{"compound": "zinc selenide", "system": "-1.5% [001] uniaxial strain", "measured": "unstrained ZnSe (F-43m): band gap 2.6 eV (300 K)", "method": "evGW0@PBEsol", "computed minimum direct band gap [eV]": 2.490}
{"compound": "CdLi₂Se₃SiTe", "space_group": "Cm", "method": "WC", "effective mass of electrons [mₑ]": 0.17}
{"compound": "AlGaInN₃", "space_group": "P3m1", "method": "HSE06", "computed Eg [eV]": 1.9}
{"compound": "wurtzite magnesium selenide", "measured": "MgSe (zincblende, F-43m): band gap 4.0 eV", "method": "AM05", "computed Eg [eV]": 2.7}
{"compound": "CdP₂Pb", "space_group": "I4̄2d", "system": "with the lattice vectors of CdGeP₂", "method": "HSE06", "computed minimum direct band gap [eV]": 0.744}
{"compound": "SrHfO3", "space_group": "Cmcm", "system": "-1.5% biaxial strain in the (001) plane", "measured": "SrHfO3 (Pnma): band gap 6.1 eV (film, spectroscopic ellipsometry)", "method": "revTPSS", "computed minimum direct band gap [eV]": 3.328}
{"compound": "Mg₂N₂Zn", "space_group": "I4/mmm", "system": "at 12 GPa", "method": "PBEsol", "wavenumber of the lowest-lying optical phonon at the Brillouin zone centre (negative if imaginary) [1/cm]": 157.3}
{"compound": "Ti₃W₂Zn", "space_group": "Cmmm", "method": "MACE-MPA-0 (machine-learned potential)", "mean atomic volume [A^3/atom]": 16}
{"compound": "Pb₅Se₈Sn₃", "space_group": "R3̄m", "method": "r2SCAN+rVV10", "remark": "doubtful: it includes the strain energy of another functional's geometry", "formation energy [eV atom⁻¹]": -0.6}
{"compound": "ordered Mg₀.₇₅Hg₀.₂₅Te", "space_group": "P4̄3m", "system": "+1.5% [001] uniaxial strain", "method": "PET-OMat-S (machine-learned potential)", "mean atomic volume [A^3/atom]": 35}
{"compound": "CHf₂", "space_group": "Fd3̄m", "method": "LDA", "remark": "doubtful: it includes the strain energy of another functional's geometry", "formation energy [eV atom⁻¹]": -0.8}
{"compound": "LaPdMnGe2", "space_group": "I-4m2", "system": "+2% biaxial strain in the (110) plane", "method": "r2SCAN", "near-Fermi-level density of states (DOS, window half-width ≈ 0.2 eV) [states/eV per atom]": 0.314, "electron spin polarization in an energy window around EF [%]": 11.11, "largest local spin magnetic moment μ_spin [μ_B]": 4.033, "energy difference ΔE with respect to the unstrained lattice [meV per atom]": 7.739, "mean in-plane stress σ∥ (positive = tensile) [GPa]": 3.144}
{"compound": "Tl2NaInF6", "space_group": "I4/m", "method": "PBEsol", "computed Eg [eV]": 4.0}
{"compound": "F₂INa₃", "space_group": "P3̄m1", "method": "PBEsol", "effective mass of electrons [mₑ]": 0.44}
{"compound": "Li₂Pb₂Se₃", "space_group": "C2/m", "method": "PBEsol", "reciprocal of the direction-averaged inverse hole effective mass [mₑ]": 0.534, "GH [GPa]": 15.33, "aggregate Young's modulus Y (VRH) [GPa]": 37.73, "maximum phonon frequency at Γ (simulation cell) [1/cm]": 368.9, "isotropic Poisson ratio (VRH)": 0.231, "longitudinal sound speed in the polycrystalline material [km/s]": 2.613}
{"compound": "BaCd₂CuO₄", "space_group": "Amm2", "method": "PBEsol", "near-Fermi-level density of states (DOS, window half-width ≈ 0.4 eV) [states/eV per atom]": 0.265, "maximum phonon frequency at Γ (simulation cell) [1/cm]": 590.9}
{"compound": "ZrTi3B2S2", "space_group": "P3m1", "method": "r2SCAN-L", "near-Fermi-level density of states (DOS, window half-width ≈ 0.2 eV) [states/eV per atom]": 0.506}
{"compound": "CuGa₂LiSe₄", "space_group": "I4̄2m", "system": "-0.5% [100] uniaxial strain", "method": "HSE06", "unit cell dimension c [Å]": 11.74, "theoretical density [g/cc]": 4.852, "⟨dNN⟩ [Å]": 2.440, "min. Li–1NN distance [Å]": 2.482, "longest Li–neighbour distance in the first coordination sphere [Å]": 2.482, "average transverse strain [%]": 0.190}
{"compound": "CuRhTi", "space_group": "C2/c", "method": "HSE06", "mean atomic volume [A^3/atom]": 14}
{"compound": "Pt₃Se₁₀SnZr", "space_group": "P3m1", "system": "at 3 GPa", "method": "rVV10", "wavenumber of the lowest-lying optical phonon at the Brillouin zone centre (negative if imaginary) [1/cm]": 22.15}
{"compound": "HfMoS₃Te", "space_group": "P3m1", "method": "HSE06", "near-Fermi-level density of states (DOS, window half-width ≈ 0.2 eV) [states/eV per atom]": 0.226}
{"compound": "C₂TiW", "space_group": "R3̄m", "method": "r2SCAN", "ρλ perpendicular to the c-axis [10⁻¹⁶ Ω m²]": 9.102, "product of resistivity and electron mean free path along the c direction [10⁻¹⁶ Ω m²]": 13.78}
{"compound": "Ru₂SiZr", "space_group": "Fm3̄m", "method": "HSE06", "computed Eg [eV]": 0.9}
{"compound": "HfPdPtY", "space_group": "F4̄3m", "method": "vdW-DF2", "B0 [GPa]": 113}